First-principles data

formula, symmetry, system, experiment, functional, remark, result
HfZrGe2O8, I-4, -, -, GGA-PBE, -, energy of formation -2.5 eV/atom
Ni2In3, -, "(0001) film, about 10 Å thick", -, vdW-DF, -, density of states within about 0.2 eV of the Fermi level 0.463 states/eV per atom
Li2PdAl, F-43m, -, volume 13.72 Å³/atom (diffraction), PET-OMat-S (machine-learned potential), -, volume 14 Å³/atom
Ga₃AlIn₂N₆, P31m, "(101̄0) surface plane, slab thickness = 14.8 Å", -, HSE06@PBE, -, ionization energy 6.3 eV
ordered AlP₀.₅As₀.₅, R3m, -, -, r²SCAN, -, hole mass (harmonic mean over directions) 0.307 m_e
Ba₃ZrHf₂O₉, P4/mmm, "Ga_Hf, substitution level 1/4", -, RPBE, "doubtful: the moment doesn't fit the electron count, so bands are partly filled on this k-mesh", net spin moment of the cell 0.687 μB; largest spin moment on one atom 0.063 μB
ScGa3Al4N8, R-3m, -, -, PET-OMat-S (machine-learned potential), -, elastic constant C44 124.4 GPa; highest zone-centre vibration of the computed cell 716.8 cm⁻¹; energy of mixing from ScAlN2 and GaAlN2 in the R-3m structure 10.59 meV/atom; Poisson's ratio (Hill average) 0.216; longitudinal speed of sound in a polycrystal 8.840 km/s; transverse speed of sound in a polycrystal 5.320 km/s
RuRhAgAl, F4̄3m, -, -, r²SCAN, -, density of states within about 0.2 eV of the Fermi level 1.138 states/eV per atom; mean Fermi velocity 3.048 10⁵ m/s